Simulation summary

1. KTaO3 (R-3): r²SCAN lowest optical phonon at the zone centre (negative if imaginary) 96.98 cm⁻¹, mean lattice thermal conductivity at 300 K 4.476 W/(m K), lattice thermal conductivity across the c axis at 300 K 5.626 W/(m K), lattice thermal conductivity along the c axis at 300 K 2.175 W/(m K), mean lattice thermal conductivity at 300 K with a single isotope of each element 4.482 W/(m K) [experiment: KTaO3 (Pm-3m): thermal conductivity = 13.4 W/(m K) (300 K, 3-omega), thermal conductivity = 13.1 W/(m K) (300 K)]
2. Sc6Si2Te3Se (C2): PET-MAD-S 1.6 (machine-learned potential) shear modulus (Hill average) 45.21 GPa, Young's modulus (Hill average) 109.9 GPa, highest zone-centre vibration of the computed cell 347.7 cm⁻¹, energy of mixing from Sc3SiSe2 and Sc3SiTe2 in the Immm structure 10.04 meV/atom, Poisson's ratio (Hill average) 0.215, longitudinal speed of sound in a polycrystal 5.153 km/s
3. SrO3 (Aea2): mBJ mean electron effective mass 1.47 electron masses
4. Si10GeC (Cm): r²SCAN volume 18.5 Å³ per atom
5. Nb2Al3 (P4/m): HSE06 volume 16.3 Å³ per atom
6. IrCu4Al3 (P3m1): OFR2 density of states within about 0.2 eV of the Fermi level 0.347 states/eV per atom
7. Cd4ZnS5 (I-4m2): r²SCAN mean electron effective mass 0.16 electron masses
8. BaSrAuGe (R3m): GGA-PBEsol elastic constant C13 7.16 GPa, elastic constant C33 25.01 GPa, elastic constant C44 2.32 GPa, Drude plasma energy (mean over directions) 2.300 eV, Drude plasma energy (in the basal plane) 2.683 eV, Drude plasma energy (along c) 1.217 eV